Simulation summary

As measured, Sn (I41/amd) has a volume of 27.06 Å³/atom (298 K, diffraction). GFN1-xTB (tight binding) predicts that tin (Sn) [P63/mmc, No. 194] has a V/N of 34.5 Å³/atom.
PET-OMat-S (machine-learned potential) gives a two-dimensional structure of Sb2SeTe2 (+0.5% biaxial strain in its plane) a strain energy per atom of 0.340 meV/atom and a mean in-plane stress (σ_xx + σ_yy)/2 (negative in compression) of 0.341 N/m.
PW91 predicts that Ca2Pb3Si3 [P-4m2] has a D(E) averaged from about 0.2 eV below to about 0.2 eV above E_F of 0.369 states/eV per atom.
PET-MAD-S 1.6 (machine-learned potential) gives Pb2SnHgTe4 [P4/mmm, No. 123] (+1.5% biaxial strain in the (110) plane) a V/N of 33.9 Å³/atom.
r2SCAN gives aluminium tantalate (AlTaO4) [I41md, No. 109] (remark: doubtful: it includes the strain energy of another functional's geometry) a relative total energy (C2/m phase taken as zero) of 33.34 meV/atom.
PBE predicts that cubic perovskite CaVO3 has a D(E) averaged from about 0.2 eV below to about 0.2 eV above E_F of 0.319 states/eV per atom and a spin polarization near E_F of 17.01 %.
PBE predicts that ordered VW0.5Mo0.5Te4 [P3m1, No. 156] (remark: doubtful: it includes the strain energy of another functional's geometry) has a ΔE_f of -0.24 eV/atom.
r2SCAN predicts that AlB3N4 [Imm2, No. 44] has a calculated smallest direct gap of 3.494 eV.
MACE-MPA-0 (machine-learned potential) gives ordered Cd0.5Zn0.5TiO3 [R3, No. 146] a V/N of 11.4 Å³/atom.
PBEsol predicts that Ti5C2N3 [I4/mmm] (on the lattice of Hf5C2N3) has an average distance from each atom to its closest neighbor of 2.227 Å and a Ti-site bond length averaged over the 6 nearest neighbours of 2.270 Å.
vdW-DF gives Ca8Sb4OH2 [I4/mmm] a V/N of 25.3 Å³/atom.
PBE gives Li2NiCo3O8 [R3m, No. 160] a ΔE_f of -1.21 eV/atom.
r2SCAN gives ordered Ba0.5Ca0.5F2 [R-3m, No. 166] a V/N of 16.8 Å³/atom.
PET-OMAD-S+D3(BJ) (machine-learned potential) predicts that ordered In0.75Ga0.25Te0.5Se0.5 [P3m1, No. 156] (-1% biaxial strain in the (0001) plane) has a V/N of 28.5 Å³/atom.
LDA gives B2 CoAl [Pm-3m] an elastic constant C44 of 157.3 GPa.
PBE predicts that a two-dimensional structure of ordered GaTe0.5Se0.5 (+1% biaxial strain in its plane) has a strain energy per atom of 1.291 meV/atom and a mean in-plane stress (σ_xx + σ_yy)/2 (negative in compression) of 0.714 N/m.
LDA predicts that Ti2Sn2S7Se [P3m1] (remark: doubtful: it includes the strain energy of another functional's geometry) has a ΔE_f of -0.91 eV/atom.
MACE-MPA-0 (machine-learned potential) gives ordered Sn0.5Ge0.5 [Pm, No. 6] (+2.25% shear strain between [010] and [001]) a strain energy per atom of 0.733 meV/atom and a shear stress of 0.362 GPa.
r2SCAN predicts that α-NiS [P63/mmc] (+1.2% biaxial strain in the (0001) plane) has a D(E) averaged from about 0.2 eV below to about 0.2 eV above E_F of 0.633 states/eV per atom, a mean carrier speed at the Fermi energy of 3.521 10⁵ m/s, a strain energy per atom of 2.568 meV/atom and an average in-plane stress (σ_xx + σ_yy)/2 (tensile > 0) of 2.824 GPa.
PBEsol predicts that LuFe2O4 [R-3m, No. 166] (spins alternating (10-10) planes) has a D(E) averaged from about 0.4 eV below to about 0.4 eV above E_F of 0.450 states/eV per atom, a largest atomic spin magnetic moment of 3.246 Bohr magnetons and an E − E_FM (reference started ferromagnetic) of -148.0 meV per Fe atom.
PBEsol predicts that CdHgSe2 [P3m1] (+0.5% biaxial strain in the (0001) plane) has a V/N of 29.0 Å³/atom.
PBE predicts that ordered Ga0.5Al0.5Sb [F-43m, No. 216] has a ΔE_f of -0.16 eV/atom.
r2SCAN predicts that NiCu [Pm-3m, No. 221] (remark: doubtful) has a D(E) averaged from about 0.2 eV below to about 0.2 eV above E_F of 1.132 states/eV per atom and a spin polarization near E_F of -72.23 %.
Experiment gives CdI2 (hexagonal) a formation enthalpy of -203.3 kJ/mol (298 K). PET-OMat-S+D3(BJ) (machine-learned potential) gives cadmium(II) iodide (CdI2) [R-3m, No. 166] a ΔE_f of -0.87 eV/atom.
PBE predicts that cubic perovskite potassium niobium oxide (-2.4% uniaxial strain along [111], other dimensions held) has a calculated band gap of 1.51 eV.
PBE+D3(BJ) predicts that BiSbTe3 [R-3m, No. 166] (+1.5% uniaxial strain along [1-100]) has an avg. transverse strain ε_T of -0.493 %.
LDA gives ordered Ti2In0.5Al0.5N [P-6m2, No. 187] (+1.2% biaxial strain in the (11-20) plane) a D(E) averaged from about 0.2 eV below to about 0.2 eV above E_F of 0.493 states/eV per atom.
PBE predicts that ordered Ti0.5Hf0.5Si [Pmmm, No. 47] has a D(E) averaged from about 0.2 eV below to about 0.2 eV above E_F of 0.484 states/eV per atom.
PBEsol gives a two-dimensional structure of ScGeBiTe4 (remark: doubtful) an ionization energy of 5.69 eV.
In experiments on MgGeO3 (phase not stated), the formation enthalpy is -1208.3 kJ/mol (298 K). SevenNet-l3i5 (machine-learned potential) predicts that ilmenite-type MgGeO3 [R-3] has a ΔE_f of -2.12 eV/atom.
PBE gives scandium aluminate (ScAlO3) [R32, No. 155] (+1% biaxial strain in the (0001) plane) a lattice strain Δd/d_0 of the (0001) planes of -0.749 %.
r2SCAN gives HfGeSi2O8 [P3m1] a ΔE_f of -2.75 eV/atom.